DFT results

* Sr5N2Se2(100) surface in C2/m, 11.5 Å slab: r²SCAN+D4 theoretical lowest direct band-gap energy E_dir 1.253 eV
* PtSSe in R-3m: LDA theoretical lowest direct band-gap energy E_dir 0.712 eV
* perovskite YGaO3 in Pnma, (100) surface, 8.3 Å film: r²SCAN+D3(BJ)-ATM theoretical lowest direct band-gap energy E_dir 3.266 eV
* AcLaS4(010) surface in Cm, 12.9 Å slab: r2SCAN theoretical lowest direct band-gap energy E_dir 2.167 eV
* InGaAlP3(010) surface in Cc, 5.9 Å slab: r2SCAN theoretical lowest direct band-gap energy E_dir 1.152 eV
* VPO5 in P4/nmm, sheet, 2 layers: r2SCAN theoretical lowest direct band-gap energy E_dir 2.153 eV
* CdHg2Zn2Se5(100) surface in I-4m2, 6.3 Å slab: r²SCAN+D4 theoretical lowest direct band-gap energy E_dir 1.362 eV
* CdGaSbSe(11-20) surface in R3m, 6.5 Å slab: HISS+SOC theoretical lowest direct band-gap energy E_dir 1.788 eV
* ordered Sc0.8Ga0.2N(010) surface in Immm, 4.5 Å slab: HSE06 theoretical lowest direct band-gap energy E_dir 2.095 eV
* cerium(IV) oxide, (111) slab, thickness of about 9 Å, with substitution of the outermost O by S: HSE06 theoretical lowest direct band-gap energy E_dir 2.385 eV
* HgZn2SSe2 in I-4m2: N12-SX theoretical lowest direct band-gap energy E_dir 1.414 eV
* cubic magnesium dioxide: HSE06 theoretical lowest direct band-gap energy E_dir 6.689 eV [expt.: MgO2 (Pa-3): optical gap = 4.41 eV (nanostructure, UV-Vis absorption)]
* Na2Li2PbSb2(10-11) surface in R-3m, 8.4 Å slab: TASK theoretical lowest direct band-gap energy E_dir 1.112 eV
* InS in R-3m, sheet, 1 layer: HSE06+D3 theoretical lowest direct band-gap energy E_dir 2.715 eV, hole eff. mass (directional harmonic avg.) 4.008 m_0 [expt.: bulk InS (orthorhombic, Pnnm): smallest direct gap = 2.58 eV (single crystal, 10 K, optical absorption)]
* HgZn3S3Se(11-20) surface in R3m, 7.8 Å slab: HSE06 theoretical lowest direct band-gap energy E_dir 2.632 eV
* vacancy-ordered double perovskite rubidium hexachlorozirconate(111) surface in Fm-3m, 17.5 Å slab: BEEF-vdW theoretical lowest direct band-gap energy E_dir 3.780 eV
* NaLi2Sb(110) surface in Fm-3m, 7.2 Å slab: HSE06 theoretical lowest direct band-gap energy E_dir 0.936 eV
* Hf5S6Se4 in C2/m, sheet, 1 layer: HISS theoretical lowest direct band-gap energy E_dir 2.188 eV
* K3LaF6 in C2/m: HISS+SOC theoretical lowest direct band-gap energy E_dir 8.929 eV
* Cs2Li3I5 in C2/m, (010) surface, 4.7 Å film: HSE03+SOC theoretical lowest direct band-gap energy E_dir 4.594 eV
* ordered MoSe0.5S1.5 in Pm, two-dimensional (2D) nanosheet, 3-layer stack: LDA theoretical lowest direct band-gap energy E_dir 1.111 eV
* CaHSBr(11-20) surface in P63mc, 10.8 Å slab: HSE06 theoretical lowest direct band-gap energy E_dir 5.080 eV
* potassium bisulfide(11-20) surface in R3m, 12.3 Å slab: LDA theoretical lowest direct band-gap energy E_dir 2.838 eV
* InGaBSb3(100) surface in Imm2, 4.1 Å slab: HSE06 theoretical lowest direct band-gap energy E_dir 0.869 eV
* Ca2Au2AsSb(11-20) surface in P3m1, 6.8 Å slab: HSE06 theoretical lowest direct band-gap energy E_dir 1.846 eV
* Sn5S6Se4 in C2/m, sheet, 2 layers: LDA theoretical lowest direct band-gap energy E_dir 0.906 eV [expt.: bulk SnS1.2Se0.8 (alloy, P-3m1): band gap = 1.71 eV (300 K, piezoreflectance)]
* Cs2NaScH6(110) surface in Fm-3m, 9.4 Å slab: N12-SX theoretical lowest direct band-gap energy E_dir 4.021 eV
* BiSF in Pnma, two-dimensional (2D) nanosheet, 3-layer stack: HSE06+D3(BJ) theoretical lowest direct band-gap energy E_dir 2.697 eV
* Ba2SrSeO6(110) surface in Fm-3m, 8.8 Å slab: HSE06 theoretical lowest direct band-gap energy E_dir 2.993 eV
* AgPbAsS3(001) surface in P21/c, 3.6 Å slab: WC theoretical lowest direct band-gap energy E_dir 1.693 eV
* SrCaSn(110) surface in F-43m, 8.2 Å slab: HSEsol theoretical lowest direct band-gap energy E_dir 0.591 eV
* lithia(311) surface in Fm-3m, 13.8 Å slab: HISS theoretical lowest direct band-gap energy E_dir 4.821 eV